Li6O2Te (Fd-3m, #227) was studied in DFT-r2SCAN, where its mean atomic volume equals 13 Å3/atom.
Measurements on Ta5B6 (Cmmm) find a volume of 10.61 Å³/atom (diffraction). Within DFT-r2SCAN, Ta5B6 (Cmmm) is found to have a mean atomic volume of 11 Å3/atom.
HfNb3C3 (Pm-3m, #221) was studied in DFT-r2SCAN, where its formation enthalpy equals -0.6 eV per atom.
As measured, Nb (Im-3m) has a volume of 17.98 Å³/atom (diffraction). Within DFT-r2SCAN, Nb (spin-unpolarized) is found to have a mean atomic volume of 18 Å3/atom.
Within DFT-r2SCAN, a single copper impurity atom in Ta5Si3B (P6_3/mcm, #193) is found to have a copper heat of solution of 0.60 eV, a Cu dissolution enthalpy under solute-saturated conditions of 0.79 eV, a volume change per Cu solute atom of -4.0 Å3 and an enthalpy of solution at saturation relative to that from the pure element of 0.19 eV.
Within DFT-r2SCAN, KGe2TaO7 (P-31c, #163) is found to have a computed energy band gap of 4.8 eV.
YAlI6 (P-1, #2) was studied in DFT-HSE06, where its computed direct gap E_g^dir equals 2.56 eV and its computed band gap including spin-orbit coupling equals 2.33 eV.
Within DFT-r2SCAN, Lu3BiO6(111) (Ia-3, #206) is found to have a valence band maximum below the vacuum level of 4.9 eV.
Within DFT-r2SCAN, Hf4Os5Si (P4/mmm) is found to have a computed energy band gap of 0.0 eV.
Hg2Ru2O7 (Fd-3m, #227) was studied in DFT-r2SCAN, where its energy required to liberate one O2 molecule equals 1.41 eV per molecule and its first-stage gravimetric O2 release capacity equals 2.2 %.
BaLaThSc2SiSbS (P4/nmm, #129) was studied in DFT-r2SCAN, where its mean atomic volume equals 28 Å3/atom.
VW8O25 (P21/m) was studied in DFT-r2SCAN, where its net magnetic moment μ equals 0.0 μB per atom.